Crystal	Space group	Case	Method	Remark	Result	experiment
Mg₂GaVP₄	I4̄	(100) plane strained biaxially by +2%	GGA-PBEsol	-	calculated band gap 0.0 eV	-
ZrS2	P21/c	-	r²SCAN	-	V/N 21 Å^3/atom	-
CsCl-type LuAu	-	(111) plane strained biaxially by -2%	SCAN	-	V/N 20 Å^3/atom	unstrained LuAu (Pm-3m): volume 21.35 Å³/atom (diffraction)
LaHf₂TaO₈	I4̄	same cell size and shape as LuHf₂TaO₈	r²SCAN	-	calculated band gap 4.3 eV	-
NaOH (sodium hydroxide)	P2₁/m	-	PBE+D3(BJ)	doubtful	c 5.268 angstrom	-
SnSi₂C₃	Cmc2₁	-	GGA-PBEsol	-	calculated band gap 2.4 eV	-
InGaSe₂	-	two-dimensional crystal	DFT-LDA	without LO-TO splitting	highest-frequency Γ mode without LO–TO splitting 274 cm-1	-
In₄AlP₄Sb	Cm	-	SevenNet-0 (machine-learned potential)	-	enthalpy of formation -0.2 eV atom⁻¹	-